DFT results

According to RPA@r2SCAN, SnRe2S5Te [P3m1] has an energy of formation of -0.21 eV per atom.
At the SevenNet-l3i5 (machine-learned potential) level, chalcopyrite CdP2Sn (-3% biaxial strain in the (001) plane) shows an energy relative to the unstrained cell of 11.02 meV/atom and a mean in-plane stress, positive in tension of -2.245 GPa.
At the PET-OMat-S (machine-learned potential) level, NbW2Co4 [I4mm] shows an energy of formation of 0.18 eV per atom.
At the DFT-HSE06 level, SnSi5C2 [Pmm2] (+5.4% shear strain between [010] and [100]) shows a calculated band gap of 0.00 eV.
At the MACE-MPA-0 (machine-learned potential) level, trigonal Al3CN5Ti3 [P3m1, No. 156] shows a volume of 9.3 Å³ per atom.
According to PET-OMAD-S (machine-learned potential), monoclinic Au3S3Sc3SeTe2 [Cm, No. 8] has a volume of 22.7 Å³ per atom.
According to DFT-HSE06, tetragonal Hf-V-Co compound Hf3VCo4 [P4/mmm, No. 123] (-1% biaxial strain in the (001) plane) has a density of states within about 0.2 eV of the Fermi level of 0.294 states/eV per atom, a spin polarisation near the Fermi level of 47.73 % and a largest spin moment on one atom of 1.680 μB.
According to DFT-HSE06, Pb4SnSe2Te3 [R3m] has a volume of 31.9 Å³ per atom.
According to LAK, tetragonal CaNO2Sb [I4/mcm, No. 140] has a volume of 12.3 Å³ per atom.
At the DFT (LDA) level, HfFe4Pd [F-43m] shows a density of states within about 0.2 eV of the Fermi level of 1.189 states/eV per atom, a spin polarisation near the Fermi level of -21.30 % and a largest spin moment on one atom of 1.536 μB.
At the r2SCAN+rVV10 level, tetragonal Nb-W-Cr compound NbW4Cr5 [P4/mmm, No. 123] shows a calculated band gap of 0.00 eV.
According to DFT-r2SCAN, monoclinic titanium niobium vanadium oxide Ti2NbVO8 [P2/m, No. 10] (+0.5% biaxial strain in the (001) plane) has a net moment of 0.17 μB per atom.
According to DFT-r2SCAN, CaLaPt2Ni6B2 [P6/mmm] (+2% biaxial strain in the (0001) plane) has a lattice constant a of 5.259 Å, a lattice constant c of 6.941 Å, a density of 9.417 g/cm³, a mean distance to the nearest neighbour of 2.277 Å, a shortest distance from La to its first shell of neighbours of 3.036 Å and a longest distance from La to its first shell of neighbours of 3.036 Å.
At the DFT-HSE06 level, hexagonal Lu [P63/mmc, No. 194] shows a calculated band gap of 0.00 eV. In experiments on it, the band gap is 0 eV (a metal, no gap).
At the DFT-PBEsol level, Y4SeTe5 [C2/m] (+2.4% biaxial strain in the (010) plane) shows a density of states within about 0.2 eV of the Fermi level of 0.154 states/eV per atom, an energy relative to the unstrained cell of 7.424 meV/atom and a mean in-plane stress, positive in tension of 1.512 GPa.
According to DFT-PBEsol, tetragonal Ru-Co-Pt-Ni compound Ru5Co3PtNi [P4mm, No. 99] has a density of 12.65 g/cm³, a mean distance to the nearest neighbour of 2.541 Å, a lattice constant a of 2.597 Å, a lattice constant c of 18.20 Å and a mean distance from the Ru site to its first shell of neighbours of 2.648 Å.
According to DFT-PBEsol, monoclinic Be3Cd5S7Te [Cm, No. 8] has a calculated smallest direct gap of 1.348 eV.
At the DFT-HSE06 level, gamma-MnS (at 1.5 GPa) (remark: not the ground state; doubtful) shows a calculated band gap of 1.71 eV.
According to WC, D023 InPd3 (+1.5% uniaxial strain along [001]) (remark: doubtful: the average over energy may be far from the value at the Fermi level itself, and can even change the other way) has a density of states within about 0.2 eV of the Fermi level of 0.440 states/eV per atom.
According to DFT-r2SCAN, monoclinic Ag2S2SiTe2Zn [Pm, No. 6] has an energy relative to the Fmm2 order of -1.256 meV/atom.
At the PBE0 level, orthorhombic lead tin telluride PbSnTe2 [Pmmm, No. 47] (remark: doubtful: it includes the strain energy of another functional's geometry) shows an energy relative to the Pmm2 order of 2.100 meV/atom.
At the DFT-r2SCAN level, tetragonal BaFGeSc [P4/nmm, No. 129] shows a mean electron mass of 2.38 electron masses.
According to LAK, α-O4Sr2V [I4/mmm, No. 139] (-1.5% biaxial strain in the (100) plane) has a density of states within about 0.2 eV of the Fermi level of 0.283 states/eV per atom, a spin polarisation near the Fermi level of 99.45 % and a largest spin moment on one atom of 0.994 μB.
At the DFT-HSE06 level, tetragonal ordered Ba0.5Sr0.5Ca2PBi [P4mm, No. 99] (P4mm order with 0% unlike pairs) shows an energy relative to the I4mm order of -2.795 meV/atom.